First-principles data

We ran DFT (r2SCAN) on NbTa2O6 in P-3m1 (+2.4% biaxial strain in the (0001) plane) and found that its lowest ω_opt(Γ) (< 0 if imaginary) is -177.0 cm-1.

When Al4HfZrC5 in R3m (+1% biaxial strain in the (0001) plane) is calculated with DFT-PBEsol, the cell volume per atom is 12.0 Å³ per atom.

When WSi2 (I4/mmm) is measured, the volume is 13.48 Å³/atom (diffraction). We ran DFT-PBEsol on hexagonal WSi₂ in P6/mmm and found that its cell volume per atom is 13.7 Å³ per atom.

We ran DFT-PBEsol on KCoF3 in P4/mmm (at 6 GPa) and found that its magnetic moment per atom is 0.00 μ_B/atom.

We ran PET-OMat-S (machine-learned potential) on TiNb6N7 in R-3m and found that its ΔH_f is -1.03 eV per atom.

When orthorhombic Pt₃Cu₃Si₂ in Pmmm is calculated with PET-OMat-S (machine-learned potential), the lowest ω_opt(Γ) (< 0 if imaginary) is -44.90 cm-1.

We ran DFT-PBE on orthorhombic Na₅LiS₆ in Amm2 (at 0.5 GPa) and found that its cell volume per atom is 21.6 Å³ per atom.

When tetragonal Ba₂FeNbO₆ in P4/mmm (+1.6% biaxial strain in the (110) plane) is calculated with DFT-PBE, the cell volume per atom is 14.3 Å³ per atom.

We ran DFT-PBE on tetragonal ordered In₀.₅Al₀.₅MnSn in P4mm (no spin) and found that its unit-cell parameter a is 4.293 Å, its unit-cell edge length c is 6.080 Å, its ρ is 7.249 g/cc and its ⟨d_NN⟩ is 2.639 Å.

When orthorhombic FeNi₂Sn₃ in Cmmm is calculated with MACE-MPA-0 (machine-learned potential), the modulus of rigidity (Hill average) is 59.30 GPa and the E_VRH is 150.8 GPa.

When rhombohedral KYS₂ in R3̄m (at 3 GPa) is calculated with HSEsol, the calculated direct band gap is 3.910 eV.

We ran DFT-PBEsol on rhombohedral Mg₂CdCu₃O₆ in R32 and found that its ρ is 5.400 g/cc, its ⟨d_NN⟩ is 2.016 Å, its unit-cell parameter a is 6.145 Å, its unit-cell edge length c is 12.63 Å and its mean distance between the copper site and the 4 closest atoms is 2.065 Å.